{"formula": "AgScS2", "sg": "P-3m1", "xc": "r2SCAN+rVV10", "lowest optical vibration [cm⁻¹]": 48, "highest vibration at Γ, with the longitudinal shift [cm⁻¹]": 381, "frequency of Ag in step with its own copies [cm⁻¹]": 66}
{"formula": "calcium magnesium nitride", "sg": "P-3m1", "xc": "r2SCAN", "hole mass in the heaviest direction [mₑ]": 1.99, "holes' distance to the next band at their edge [eV]": 0.07, "least vertical distance from the electrons' band to the next, near its edge [eV]": 2.16, "holes' least distance to the next band, among the states near their edge [eV]": 0.00, "distance from the electrons' edge to the other spin's [eV]": 0.00, "distance from the holes' edge to the other spin's [eV]": 0.00}
{"formula": "magnesium telluride", "sg": "Fm-3m", "xc": "r2SCAN", "density-of-states mass of the electrons [mₑ]": 0.529, "electron mass in the lightest direction [mₑ]": 0.241, "electron mass in the heaviest direction [mₑ]": 0.241, "electrons' distance to the next band at their edge [eV]": 2.55, "density-of-states mass of the holes [mₑ]": 4.15, "hole mass in the lightest direction [mₑ]": 0.585}
{"formula": "sodium cyanate", "sg": "Pnma", "xc": "r2SCAN", "net moment [μB/atom]": 0.0}
{"formula": "potassium tetracyanoplatinate(II)", "sg": "P21/c", "xc": "HSE06", "static permittivity": 5}
{"formula": "CaIn3P3", "sg": "P3m1", "xc": "r2SCAN", "bulk modulus [GPa]": 61}
{"formula": "CsAsO3", "sg": "Pma2", "xc": "r2SCAN, of the electrons alone, at long wavelengths", "refractive index": 1.613, "birefringence": 0.031}
{"formula": "CaZn2Ga2", "sg": "I4/mmm", "xc": "PBEsol", "density [g/cm³]": 5.59, "states at Fermi level [per eV per atom]": 0.33}
{"formula": "CrS2", "sg": "P42/mnm", "xc": "r2SCAN+rVV10", "net moment [μB/atom]": 0.7}
{"formula": "chalcopyrite copper gallium sulfide", "case": "carriers: electrons", "xc": "a model fitted to full electron-phonon transport (PBEsol, on bands fitted to HSE06's)", "best power factor with electrons, as a mean over directions, by a model fitted to full matrix elements [μW/(cm K²)]": 8.9}
{"formula": "2H-tantalum disulfide", "xc": "r2SCAN+rVV10", "density [g/cm³]": 6.96, "cohesive energy [eV/atom]": 6.05, "measured": "density 6.86 g/cm³ (hexagonal); TaS2 (phase not stated): cohesive energy 5.87 eV per atom"}
{"formula": "NaAgBi", "sg": "P63/mmc", "xc": "r2SCAN", "volume [Å³/atom]": 24}
{"formula": "ZnGeSe2", "sg": "P3m1", "xc": "HSE06 with spin-orbit coupling where it matters", "mean electron mass [m_e]": 0.28}
{"formula": "LiGe2N3", "sg": "Cmc21", "xc": "r2SCAN", "electronic permittivity by r2SCAN": 4.82}
{"formula": "Cs2MgH4", "sg": "Pnma", "xc": "r2SCAN+rVV10", "volume [Å³/atom]": 22, "measured": "volume 23.59 Å³/atom (diffraction)"}
{"formula": "nordenskiöldine (CaSn(BO3)2)", "xc": "r2SCAN+rVV10", "volume [Å³/atom]": 11, "measured": "volume 10.96 Å³/atom (diffraction)"}
{"formula": "Ga(NH3)H3", "sg": "R3m", "xc": "r2SCAN+rVV10", "bulk modulus [GPa]": 11}
{"formula": "CuInSnSe4", "sg": "I-4", "xc": "r2SCAN+rVV10", "energy of formation [eV/atom]": -0.5}
{"formula": "AcGeTe6", "sg": "Cm", "xc": "r2SCAN+D4", "energy of formation [eV/atom]": -0.6}
{"formula": "Rb2P3", "sg": "Fmmm", "xc": "HSE06", "computed least direct gap [eV]": 1.35}
{"formula": "SrRhHgH", "sg": "P-6m2", "xc": "r2SCAN", "energy of formation [eV/atom]": -0.5}
{"formula": "InGaS3", "sg": "Cmc21", "xc": "HSE06+D3", "volume [Å³/atom]": 22}
{"formula": "Ba3PdN", "sg": "Cmcm", "xc": "PBEsol", "net moment [μB/atom]": 0.0}
{"formula": "ScCrS3", "sg": "C2", "xc": "r2SCAN", "computed band gap [eV]": 1.2}
{"formula": "SrAgGe", "sg": "P63/mmc", "xc": "r2SCAN+rVV10", "spin polarisation of the current, negative for the minority spin [%]": -21, "root-mean-square Fermi velocity [10⁵ m/s]": 5.85, "lowest plasma frequency of any direction [eV]": 3.14, "resistivity times mean free path [10⁻¹⁶ Ω m²]": 17.4, "resistivity times mean free path, along the best axis [10⁻¹⁶ Ω m²]": 15.2, "resistivity times mean free path, along the worst axis [10⁻¹⁶ Ω m²]": 24.5}
{"formula": "Sr8Al12O21Te2", "sg": "Cm", "xc": "r2SCAN with independent particles and HSE06's gap, at long wavelengths", "long-wave birefringence by independent particles": 0.042, "long-wave refractive index by independent particles": 1.85}
{"formula": "Li4PdPt", "sg": "P6/mmm", "xc": "optB86b-vdW", "volume [Å³/atom]": 14}
{"formula": "Zr3HgN", "sg": "Pm-3m", "xc": "r2SCAN", "net moment [μB/atom]": 0.1}
{"formula": "Nb2AuC", "sg": "P63/mmc", "xc": "anisotropic Eliashberg theory in PBEsol", "superconducting temperature by anisotropic Eliashberg theory [K]": 0.4}
{"formula": "anti-Ruddlesden-Popper Ba4Sb2O", "xc": "G0W0 with spin-orbit coupling", "computed band gap [eV]": 1.4}
{"formula": "LiScSi", "sg": "P-62m", "xc": "r2SCAN", "share of sunlight that a flat surface absorbs [%]": 49, "plasmonic quality −ε1/ε2 at 633 nm": 0.00, "reflectance at 633 nm [%]": 55, "transmittance of daylight through a film 10 nm thick [%]": 20, "contrast of the reflectance between polarisations at 633 nm [points]": 4, "mean ε2 of the transitions between bands from 800 to 2500 nm": 16.5}
{"formula": "MoP2", "sg": "Cmc21", "xc": "phonons alone in r2SCAN, at 300 K", "mean free path of electrons at 300 K in r2SCAN [nm]": 16.8}